Cd4TeS3 (space group P-43m) by HSE06+D3 => volume 26.6 Å³/atom
Ca2VO4Cl (space group Pbcm) by r2SCAN => volume 15.5 Å³/atom [experiment: volume 15.56 Å³/atom (diffraction)]